DFT results

- beta1-trinickel silicide: LAK cell volume per atom 10.8 Å³/atom
- LaAlO3 [P3m1]: PW91 cell volume per atom 13.7 Å³/atom [experiment: LaAlO3 (Pm-3m): volume 11.08 Å³/atom (diffraction)]
- Cr2 Mo1 N4 W1 [P3m1], -1.2% (0001) biaxial strain: PET-OMat-S (machine-learned potential) cell volume per atom 9.1 Å³/atom
- c-boron phosphide: MS2 cell volume per atom 11.6 Å³/atom [experiment: volume 11.68 Å³/atom (diffraction)]
- Li1 S4 Zr2 [C2/m]: PBEsol cell volume per atom 19.6 Å³/atom
- Al11 Ni1 Ta4 [C222], -2% (001) biaxial strain: LDA cell volume per atom 14.5 Å³/atom
- Ge1 Si1 Ti2 [Pmmm], 5 GPa: LDA cell volume per atom 13.9 Å³/atom
- Zn2SSe [P3m1], +1.5% uniaxial strain along [11-20]: PBEsol+D3(BJ) cell volume per atom 20.3 Å³/atom
- Ba2 Nb1 O6 Sn1 [P4/mmm]: PBEsol cell volume per atom 14.2 Å³/atom
- Al2 Ni1 Ru1 [P4/mmm]: PBEsol cell volume per atom 12.5 Å³/atom
- Ba2 O9 Sr1 Ti3 [P4mm]: PBEsol cell volume per atom 12.4 Å³/atom
- B20 ruthenium monosilicide, under uniaxial strain of +1.5% in the [001] direction: CHGNet 0.3.0+D3(BJ) (machine-learned potential) cell volume per atom 12.5 Å³/atom